{"compound": "CuC2N3", "space_group": "Cmcm", "system": "uniaxial [001] strain of -1%", "method": "HSE06+D3", "volume [Å^3/atom]": 14.7}
{"compound": "YNaSSe", "space_group": "R3m", "system": "[0001]–[1-100] shear strain: +4.5%", "method": "r2SCAN meta-GGA", "median optical excitation energy [eV]": 6.250, "E_strain [meV atom⁻¹]": 4.111, "shear stress τ [GPa]": 1.258}
{"compound": "Ga7InTe3Se5", "space_group": "P3m1", "method": "evGW0@r2SCAN", "calculated energy band gap [eV]": 1.44}
{"compound": "NiRu", "space_group": "Pm-3m", "method": "PET-OMat-S (machine-learned potential)", "volume [Å^3/atom]": 12.3}
{"compound": "InAlB2N4", "space_group": "P3m1", "method": "r2SCAN meta-GGA", "remark": "without LO-TO splitting", "highest optical phonon frequency at Γ [cm⁻¹]": 1160}
{"compound": "CsSe3", "space_group": "P-1", "system": "+2.4% uniaxial strain along [001], other dimensions held", "method": "PBE0", "calculated energy band gap [eV]": 2.51}
{"compound": "WSe2", "space_group": "P-6m2", "system": "at 8 GPa", "method": "GW (G₀W₀@PBEsol)", "calculated lowest direct band-gap energy E_dir [eV]": 2.404, "experimental value": "WSe2 (P63/mmc) at ambient pressure: smallest direct gap = 1.62 eV (300 K, piezoreflectance)"}
{"compound": "AgAuS4", "space_group": "P2/c", "method": "B1WC", "calculated energy band gap [eV]": 1.32}
{"compound": "BaPtPb3", "space_group": "I4mm", "method": "r2SCAN meta-GGA", "GH [GPa]": 16.43, "Young's modulus E in the Hill approximation [GPa]": 44.84, "elastic stiffness c11 [GPa]": 75.52, "elastic stiffness c12 [GPa]": 45.51, "elastic stiffness c13 [GPa]": 44.78, "elastic stiffness c33 [GPa]": 77.02}
{"compound": "kesterite SnCdCu2Se4", "method": "GAM", "volume [Å^3/atom]": 27.2, "experimental value": "SnCdCu2Se4 (I-42m): volume = 24.26 Å³/atom (diffraction)"}
{"compound": "GaB2P2Sb", "space_group": "P3m1", "method": "r2SCAN meta-GGA", "effective mass of electrons [mₑ]": 0.33}
{"compound": "GeSn3S6Te2", "space_group": "P3m1", "method": "r2SCAN+D3(BJ)", "volume [Å^3/atom]": 24.3}
{"compound": "Cu2LiSc2", "space_group": "I4/mmm", "system": "in the Sc2PtCu2 lattice", "method": "r2SCAN meta-GGA", "bulk modulus [GPa]": 86}
{"compound": "Au2UBa2S5", "space_group": "C2/m", "method": "r2SCAN meta-GGA", "remark": "doubtful: the cell isn't fully relaxed", "E_form [eV per atom]": -1.56}
{"compound": "AlIn6AsP2Sb4", "space_group": "Cm", "method": "GGA-PBEsol", "E_form [eV per atom]": -0.12}
{"compound": "chalcopyrite MgSiAs2", "system": "[100]–[001] shear strain: +2.25%", "method": "GW (G₀W₀@r2SCAN)", "calculated energy band gap [eV]": 1.86, "experimental value": "unstrained MgSiAs2 (I-42d): band gap = 1.83 eV"}
{"compound": "KH2I", "space_group": "P21/m", "method": "rev-vdW-DF2", "remark": "without LO-TO splitting", "highest optical phonon frequency at Γ [cm⁻¹]": 4320}
{"compound": "VTaZr2Ge2", "space_group": "Immm", "method": "MACE-MPA-0 (machine-learned potential)", "volume [Å^3/atom]": 17.9}
{"compound": "Pd6Pt2Fe", "space_group": "C2/m", "system": "[001]–[010] shear strain: +1.5%", "method": "EAM (force field)", "E_strain [meV atom⁻¹]": 0.880, "shear stress τ [GPa]": 1.308}
{"compound": "HgAsSb", "space_group": "P3m1", "system": "+2% biaxial strain in the (0001) plane", "method": "mBEEF", "⟨σ∥⟩ (tension positive) [GPa]": 0.558}
{"compound": "tetragonal Mo2B", "space_group": "I4/mcm", "system": "+0.5% uniaxial strain along [001]", "method": "r2SCAN meta-GGA", "D(E) averaged from about 0.2 eV below to about 0.2 eV above EF [states/eV per atom]": 0.640, "E_strain [meV atom⁻¹]": 0.352, "uniaxial stress σ (positive in tension) [GPa]": 1.788}
{"compound": "La3O", "space_group": "P6322", "method": "optPBE-vdW", "D(E) averaged from about 0.2 eV below to about 0.2 eV above EF [states/eV per atom]": 1.273}
{"compound": "Ni6Pt2LaCaB2", "space_group": "P6/mmm", "method": "PET-OMat-S (machine-learned potential)", "bulk modulus [GPa]": 149}
{"compound": "SnGe2C4Si", "space_group": "I-42m", "method": "r2SCAN meta-GGA", "calculated energy band gap [eV]": 1.74}